We ran r2SCAN on trigonal LaMnSbO6 [#163] and found that its average volume per atom is 13.2 A^3/atom. We ran DD-r2SCANH with spin-orbit coupling on gamma-Ba4Ta2O9 [#176] and found that its calculated band-gap energy is 6.82 eV. When YCrO4F [C2/m] is calculated with r2SCAN+U, the net magnetic moment μ is 0.00 μB/atom. We ran r2SCAN+rVV10 on the (201) surface of CuMg2InSe4 [Cm] and found that its surface energy is 0.60 J/m^2. We ran r2SCAN on tetragonal Mn2FeB2 [#127] and found that its maximum local magnetic moment is 2.37 μB, its magnetic polarization J is 1.71 T, its Fermi-level spin polarization magnitude is 43 % and its E(lowest non-FM order) − E(FM) is 50 meV per magnetic atom. We ran r2SCAN on orthorhombic ordered Mg0.5Zn0.5S [#33] and found that its average volume per atom is 21.1 A^3/atom. When tetragonal ThRu2Ge2 [#139] is calculated with rev-vdW-DF2, the E_form is -0.67 eV atom⁻¹. We ran r2SCAN on tetragonal Ca2Pd6As2P3 [#139] and found that its E_form is -0.75 eV atom⁻¹. We ran HSE06 on Ag2BeSnTe4 [I-42m] and found that its average volume per atom is 30.3 A^3/atom. We ran r2SCAN on the (111) surface plane of tetragonal Ta2Ga [#140] and found that its surface energy is 2.60 J/m^2. We ran r2SCAN on orthorhombic NbNi4 [#74] and found that its a* minus b* in the CIE L*a*b* colour space is -3.4. When PrCu2In [Fm-3m] is calculated with r2SCAN, the Ep,mid/Ep,max of the three principal plasma energies is 1, the solar absorptance of a flat surface is 46 %, the luminous transmittance in daylight (10 nm film) is 23 %, the plasmonic FOM (−Re ε/Im ε) at 350 nm is 0.00, the reflectivity at 350 nm is 49 % and the polarization-dependent reflectance difference (350 nm) is 0 points. When MoAlB MAB phase [#63] is calculated with r2SCAN, the average volume per atom is 11.6 A^3/atom. Measurements on MoAlB (Cmcm) find a volume of 11.61 Å³/atom (diffraction). We ran r2SCAN on orthorhombic ScIn2 [#65] and found that its bulk modulus B is 68 GPa. When tetragonal NaMgBi2 [#139] is calculated with r2SCAN+rVV10, the E_form is -0.27 eV atom⁻¹. We ran r2SCAN on the (011) surface plane of orthorhombic Hf3AlC [#63] and found that its surface energy is 2.10 J/m^2. We ran a fit to the RPA's screening (on r2SCAN's bands) on tetragonal KLiTe [#129] and found that its inverse screening radius is 1.11 Å⁻¹. When In3AlAs4 [P-43m] is calculated with r2SCAN+rVV10, the net magnetic moment μ is 0.00 μB/atom. When triclinic ordered Zr0.75Ti0.25O2 [#1] is calculated with r2SCANh, the net magnetic moment μ is 0.00 μB/atom. We ran anisotropic Eliashberg theory in r2SCAN on Pd4S [P-421c] and found that its Tc (anisotropic Eliashberg, r2SCAN, any SOC correction included) is 0.1 K. When the (211) surface of Mn8Rh [I4/mmm] is calculated with r2SCAN, the surface energy is 1.76 J/m^2. When the (10-11) surface plane of MAX-phase Ti2GaC is calculated with r2SCAN, the surface energy is 2.22 J/m^2. We ran BSE on r2SCAN on orthorhombic BaLaAlO4 [#19] and found that its linear dichroism at the O 1s absorption edge is 1.11 Mb and its energy of the first O K-edge peak below the conduction band minimum (BSE) is -1.0 eV. When monoclinic LiYSiO4 [#14] is calculated with r2SCAN, the E_form is -3.27 eV atom⁻¹.